Calculated properties

rev-vdW-DF2 predicts that a sheet of In2TeSe (C2/m) (2 layers) has a conduction band minimum below the vacuum level of 4.4 eV.

DFT (LDA) predicts that a sheet of Bi2Te2Se (R3m) (1 layer) (remark: doubtful) has a conduction band minimum below the vacuum level of 4.3 eV.

revTPSS predicts that the (010) surface of Sc2InY2N5 (Immm) (9.3 Å film) has a conduction band minimum below the vacuum level of 2.8 eV.

PBE0@PBE predicts that a two-dimensional (2D) nanosheet of hafnium trisulphide (P2_1/m, monoclinic) (3L) has a conduction band minimum below the vacuum level of 4.1 eV.

revPBE+D3(BJ) gives the (11-20) surface plane of ordered In0.5Al0.5N (P3m1, trigonal) (6.7 Å slab) a conduction band minimum below the vacuum level of 4.2 eV.

DFT (LDA) predicts that a two-dimensional (2D) nanosheet of ordered Sn0.5Ge0.5Sb2Te4 (P2/m, monoclinic) (number of layers: 1) has a conduction band minimum below the vacuum level of 4.2 eV.

DFT-PBE gives the (100) surface plane of ordered Zr0.5Ti0.5O2 (Pmma, orthorhombic) (9.7 Å slab) a conduction band minimum below the vacuum level of 4.3 eV.

SCAN gives a sheet of Al3GaTe4 a conduction band minimum below the vacuum level of 3.5 eV.

DFT-PBEsol predicts that the (010) surface of GaAlAs2 (Cm) (8.0 Å film) has a conduction band minimum below the vacuum level of 3.9 eV.

HSE06@PBE gives the (11-20) surface plane of Ca2 I1 N1 (R-3m, rhombohedral) (3.8 Å slab) a conduction band minimum below the vacuum level of 1.8 eV.

DFT (LDA) gives the (11-20) surface plane of ordered Sn0.5Ge0.5Te (C2/m, monoclinic) (4.3 Å slab) a conduction band minimum below the vacuum level of 3.9 eV.

HSE06@PBE gives a two-dimensional (2D) nanosheet of α-germanium(II) selenide (3L) a conduction band minimum below the vacuum level of 3.5 eV. As measured, GeSe (Pnma) has an electron affinity of 4.27 eV (ionisation energy less the band gap).

DFT-PBEsol gives the (10-11) surface plane of ilmenite-type magnesium metasilicate (7.9 Å slab) a conduction band minimum below the vacuum level of 2.4 eV.

rVV10 gives the (001) surface of YNbO4 (P2/c) (10.5 Å film) a conduction band minimum below the vacuum level of 3.7 eV.

DFT (LDA) predicts that the (100) surface plane of Ge2 Pb1 Si1 (Pmn2_1, orthorhombic) (4.2 Å slab) has a conduction band minimum below the vacuum level of 4.2 eV.

DFT-r2SCAN predicts that a substitutional manganese impurity at the scandium site in a sheet of Bi1 Sb2 Sc1 Se6 (1 out of 4) (remark: doubtful) has a conduction band minimum below the vacuum level of 5.7 eV.

DFT-PBE gives the (11-20) surface plane of Bi2 Mg2 Sr1 (P-3m1, trigonal) (7.3 Å slab) a conduction band minimum below the vacuum level of 3.6 eV.

DFT-PBE predicts that the (100) surface plane of Ag2 Cl5 Na3 (C2/m, monoclinic) (22.9 Å slab) has a conduction band minimum below the vacuum level of 4.3 eV.

HSE06@PBE predicts that the (001) surface of scheelite-type PbWO4 (I41/a) (12.2 Å film) has a conduction band minimum below the vacuum level of 3.6 eV.

r2SCAN+rVV10 predicts that a two-dimensional (2D) nanosheet of Mo1 S1 Se1 (P-3m1, trigonal) (3L) (remark: doubtful) has a conduction band minimum below the vacuum level of 4.0 eV.

HSE06@PBE predicts that a two-dimensional (2D) nanosheet of ordered WSe1.5S0.5 (Cm, monoclinic) (2L) (remark: doubtful) has a conduction band minimum below the vacuum level of 3.2 eV.

HSE06@PBE gives the (11-20) surface of HgZnS2 (P3m1) (5.9 Å film) a conduction band minimum below the vacuum level of 3.8 eV.

DFT-PBE gives Fe substituting for Pt (site 1 of 3) in a sheet of Pt4SSe7 (1 in 8) (remark: doubtful) a conduction band minimum below the vacuum level of 5.1 eV.

r2SCAN+rVV10 gives the (100) surface plane of ordered AlP0.4As0.6 (I-4m2, tetragonal) (5.9 Å slab) a conduction band minimum below the vacuum level of 5.2 eV.

TPSS predicts that a two-dimensional (2D) nanosheet of cobaltous chloride (P-3m1, trigonal) (3L) has a conduction band minimum below the vacuum level of 5.6 eV.

PBEsol+D3(BJ) gives a two-dimensional (2D) nanosheet of cadmium dichloride (R-3m, rhombohedral) (number of layers: 1) a conduction band minimum below the vacuum level of 3.5 eV.

WC predicts that the (010) surface of In2GaAl3P3As3 (Cm) (12.1 Å film) has a conduction band minimum below the vacuum level of 4.0 eV.

revPBE+D3(BJ) predicts that the (100) surface of Mg3H2Cl4 (I4/mmm) (3.6 Å film) has a conduction band minimum below the vacuum level of 2.9 eV.

DFT (LDA) gives a two-dimensional (2D) nanosheet of Pt1 S4 Sn1 (P2/m, monoclinic) (4L) a conduction band minimum below the vacuum level of 5.2 eV.

DFT (LDA) predicts that the (11-20) surface plane of ordered AlAs0.5Sb0.5 (R3m, rhombohedral) (4.2 Å slab) has a conduction band minimum below the vacuum level of 3.7 eV.

HSE06@PBE predicts that the (0001) surface of alpha-quartz GeO2 (P3221) (9.5 Å film) has a conduction band minimum below the vacuum level of 4.1 eV.

optB88-vdW gives a two-dimensional (2D) nanosheet of ordered BiBr0.5Cl2.5 (remark: doubtful) a conduction band minimum below the vacuum level of 4.6 eV.